DFT results

hexagonal ordered Rb0.75Na0.25 (P63/mmc, no. 194) | r²SCAN+rVV10 | volume 74.6 Å³/atom
rhombohedral La2 O12 S3 (R-3c, no. 167) | r²SCAN | volume 19.6 Å³/atom
orthorhombic Ag2 I1 N1 O3 (P212121, no. 19) | r²SCAN | volume 17.4 Å³/atom; vs experiment: volume = 17.69 Å³/atom (diffraction)
tetragonal ordered Cd0.25Zn0.75Te (I-42m, no. 121) | HSE06+D3 | volume 28.9 Å³/atom
rhombohedral Al1 Ga1 O3 (R32, no. 155) | HSE06 | volume 9.0 Å³/atom
LaGaGe2O7 (P21/c) | HSE06 | volume 12.8 Å³/atom
trigonal Au1 Ni1 Sn2 (P-3m1, no. 164) | r²SCAN | volume 19.5 Å³/atom
triclinic C16 Nb8 Sc1 Ti7 (P-1, no. 2) | r²SCAN | volume 10.8 Å³/atom
Li2CaGeO4 (I-42m) | r²SCAN+rVV10 | volume 10.7 Å³/atom; vs experiment: volume = 10.89 Å³/atom (diffraction)
cubic Co1 Fe1 Mn2 (F-43m, no. 216) | r²SCAN | volume 12.6 Å³/atom
SrAuAl4Ge2 (R-3m) | r²SCAN | volume 21.2 Å³/atom
tetragonal Ru2 Y1 Zr1 (P4/mmm, no. 123) | PBEsol | volume 17.9 Å³/atom
orthorhombic Al1 Ba1 Pd1 (Pbcm, no. 57) | r²SCAN | volume 25.1 Å³/atom
orthorhombic Ga1 Nb1 Ti2 (Cmcm, no. 63) | r²SCAN | volume 16.4 Å³/atom
rhombohedral La7 O48 V1 Y24 (R-3, no. 148) | HSE06 | volume 15.4 Å³/atom
hexagonal Hf6 Ni1 Sb2 (P-62m, no. 189) | r²SCAN+rVV10 | volume 20.3 Å³/atom